{"compound": "eta2-AlCu", "space_group": "C2/m", "method": "DFT-PBE", "mean density of states in a window of roughly ±0.4 eV centred on EF [states/eV per atom]": 0.194}
{"compound": "Sn2Ge3Si3", "space_group": "P1", "system": "P substituting for Ge (site 2 of 6), 1 in 12", "method": "DFT-PBEsol", "substitutional energy [eV]": 0.30}
{"compound": "B2 PdAl(110) surface", "space_group": "Pm-3m", "system": "8.7 Å thick film", "method": "MEAM (force field)", "surface energy [J/m2]": 1.46}
{"compound": "In6As5Sb", "space_group": "Cm", "method": "DFT-PBEsol", "a-axis length [Å]": 7.524, "length of lattice vector b [Å]": 13.05, "c [Å]": 7.529, "calculated density [g/cc]": 5.648, "mean distance to the closest neighbouring atom [Å]": 2.642, "conventional unit-cell parameter β [deg]": 109.4}
{"compound": "BaZnPF", "space_group": "P4/nmm", "system": "(100) surface, 8.3 Å film", "method": "HSE06@PBE", "E_vac − E_CBM [eV]": 2.34}
{"compound": "CuAu-type LiBi(110) surface", "system": "4.7 Å thick film", "method": "DFT-r2SCAN", "remark": "doubtful: it includes the strain energy of another functional's geometry", "surface energy [J/m2]": 0.38}
{"compound": "GaAlPAs", "space_group": "Pmm2", "method": "DFT-r2SCAN", "a-axis length [Å]": 3.936, "length of lattice vector b [Å]": 3.936, "c [Å]": 5.564}
{"compound": "TiNb3Al2C2", "space_group": "P3m1", "system": "boron-for-carbon substitution (B_C) (next to 6 Nb), 1-in-8 replacement", "method": "DFT-r2SCAN", "a-axis length [Å]": 3.093, "c [Å]": 13.93, "mean distance between the dopant and its 6 nearest neighbours [Å]": 2.206, "relative change in mean atomic volume [%]": 0.561}
{"compound": "ordered In0.5Ga0.5Se", "space_group": "P-3m1", "system": "isolated sheet, layer count 2", "method": "HSE06@PBE", "computed smallest valence-to-conduction band gap at the same k-point [eV]": 1.761}
{"compound": "NbAsP", "space_group": "C2/m", "system": "neutral phosphorus antisite on the arsenic site (P_As), relative to the pure elements, supercell of 36 atoms", "method": "PET-OMAD-S (machine-learned potential)", "ΔEf [eV]": -0.27}
{"compound": "ordered Mg0.5Cd0.5Se(110) surface", "space_group": "Pmn21", "system": "7.6 Å thick film", "method": "PBEsol+D3(BJ)", "computed smallest valence-to-conduction band gap at the same k-point [eV]": 1.140}
{"compound": "ordered W0.5Mo0.5O3", "space_group": "Pm", "system": "isolated sheet, 1L", "method": "DFT (LDA)", "remark": "doubtful", "ionization potential [eV]": 8.48}
{"compound": "CaAl2Ge2", "space_group": "P-3m1", "system": "Zn substituting for Al, 1 in 12", "method": "PET-OMAD-S (machine-learned potential)", "substitutional energy [eV]": 0.26}
{"compound": "Fe2SiO4 spinel", "method": "DFT (LDA)", "a-axis length [Å]": 8.080, "experiment": "a = 8.234 Å (powder)"}
{"compound": "La5Pb3", "space_group": "P63/mcm", "system": "cadmium-for-lead substitution (Cd_Pb), dopant: Cd, 16.7%", "method": "RPBE", "mean density of states in a window of roughly ±0.4 eV centred on EF [states/eV per atom]": 1.230}
{"compound": "Sn2CGe", "space_group": "R3m", "method": "DFT-PBEsol", "mean density of states in a window of roughly ±0.2 eV centred on EF [states/eV per atom]": 0.188, "⟨vF⟩ [10⁵ m/s]": 4.544}